SevenNet-l3i5 (machine-learned potential) predicts that monoclinic Nb6C5 (biaxial ε_∥ = -2.4%, (001) plane) has a strain-induced change in total energy of 16.36 meV/atom and a mean in-plane stress (negative in compression) of -8.969 GPa.
revPBE gives ScInO3 in I4/mcm a calculated band gap of 1.54 eV.
PBE predicts that LaCu2 in P6/mmm, hexagonal has a DOS near E_F (about ±0.2 eV) of 0.651 states/eV per atom and a Fermi velocity averaged over the Fermi surface of 5.165 10⁵ m/s.
HSE06 predicts that magnesium chromite in Fd-3m, cubic (lattice fixed to that of MgTi2O4) has a magnetic moment per atom of 0.86 μB per atom.
PBEsol gives TaCo2 in Fd-3m, cubic a V/N of 12.2 Å³/atom. In experiments on it, the volume is 12.59 Å³/atom (diffraction).
PBEsol gives K2TiMoO6 in P4/mmm (at 10 GPa) a V/N of 11.3 Å³/atom.
SCAN gives barium metal in Im-3m, cubic a DOS near E_F (about ±0.2 eV) of 1.221 states/eV per atom, a Fermi velocity averaged over the Fermi surface of 3.906 10⁵ m/s, a Voigt–Reuss–Hill shear modulus of 5.86 GPa, a modulus of elasticity (Hill average) of 14.27 GPa, an elastic constant C11 of 12.34 GPa and an elastic constant C12 of 6.48 GPa. In experiments on it, the shear modulus is 4.9 GPa (bcc), the Young's modulus is 12.4 GPa (bcc), the C11 is 12.6 GPa (single crystal) and the C12 is 8 GPa (single crystal).
BLYP predicts that LaYSc2O6 in R32, rhombohedral (remark: doubtful: it includes the strain energy of another functional's geometry) has a formation energy of -3.70 eV/atom.